Task: estimate the HSE06 result for Na₂PbO₆H₆ (R3̄, rhombohedral).
Answer: calculated minimum vertical gap between the valence and conduction bands 4.16 eV

Task: estimate the HSE06 result for 2H beta-GaSe.
Answer: calculated minimum vertical gap between the valence and conduction bands 1.81 eV and calculated band gap with SOC 1.78 eV
In the lab, it shows a smallest direct gap of 1.97 eV (powder, diffuse reflectance) and a band gap of 2.09 eV (hexagonal).

Task: estimate the HSE06 result for ordered Mg₀.₂Zn₀.₈O (Pna2₁, orthorhombic).
Answer: calculated minimum vertical gap between the valence and conduction bands 3.03 eV, calculated density 5.10 g cm⁻³ and energy relative to competing phases 15 meV/atom
In the lab, Mg0.2Zn0.8O (alloy, Fm-3m) shows a smallest direct gap of 4.73 eV (film, abstract says band gap).

Task: estimate the HSE06 result for ordered Sr₀.₅Ca₀.₅O (I4̄2d, tetragonal).
Answer: calculated minimum vertical gap between the valence and conduction bands 4.10 eV

Task: estimate the r2SCAN result for BeZnSe₂ (Pmn2₁, orthorhombic).
Answer: calculated minimum vertical gap between the valence and conduction bands 2.60 eV

Task: estimate the HSE06 result for BeKB₃O₆ (C222₁, orthorhombic).
Answer: calculated minimum vertical gap between the valence and conduction bands 6.94 eV

Task: estimate the HSE06 result for tetradymite-type Sb2Te2Se (R-3m).
Answer: calculated minimum vertical gap between the valence and conduction bands 0.36 eV
Experimentally, it has a band gap of 0.34 eV (296 K, optical transmission).

Q: What does HSEsol give for Mn₈Ca₃SrO₁₆ (Pm, monoclinic)?
A: The calculated minimum vertical gap between the valence and conduction bands is 3.10 eV, the calculated density is 5.03 g cm⁻³ and the energy relative to competing phases is 45 meV/atom.

Q: What does HSE06 give for VGaY₂O₆ (P2₁/c, monoclinic)?
A: The calculated minimum vertical gap between the valence and conduction bands is 2.97 eV and the calculated band gap with SOC is 2.93 eV.

Q: What does r2SCAN+rVV10 give for HgSe (C2/c)?
A: The calculated minimum vertical gap between the valence and conduction bands is 0.69 eV.
When HgSe (F-43m) is measured, the band gap is 0.0 eV (zero-gap material).

Q: What does HSE06 give for Y₂CaO₄ (Fd3̄m, cubic)?
A: The calculated minimum vertical gap between the valence and conduction bands is 5.93 eV and the calculated band gap with SOC is 5.81 eV.

Q: What does HSE06 give for Nb₂SrO₄ (Pbcm, orthorhombic)?
A: The calculated minimum vertical gap between the valence and conduction bands is 2.20 eV, the calculated density is 6.05 g cm⁻³ and the energy relative to competing phases is -49 meV/atom.

Task: estimate the HSE06 result for Be₄HgTe₅ (I4̄m2, tetragonal).
Answer: calculated minimum vertical gap between the valence and conduction bands 2.23 eV and calculated band gap with SOC 1.65 eV

Task: estimate the HSE06 result for CoAsS (P213).
Answer: calculated minimum vertical gap between the valence and conduction bands 2.09 eV and calculated band gap with SOC 1.72 eV
When CoAsS (cobaltite, Pca21) is measured, the band gap is 0.75 eV (298 K).

Task: estimate the HSE06 result for CuLi₂I₃ (Cmc2₁, orthorhombic).
Answer: calculated minimum vertical gap between the valence and conduction bands 4.11 eV, calculated density 4.06 g cm⁻³ and energy relative to competing phases 6 meV/atom

Q: What does HSE06 give for CdCa₃Se₄ (Pm3̄m, cubic)?
A: The calculated minimum vertical gap between the valence and conduction bands is 0.62 eV and the calculated band gap with SOC is 0.41 eV.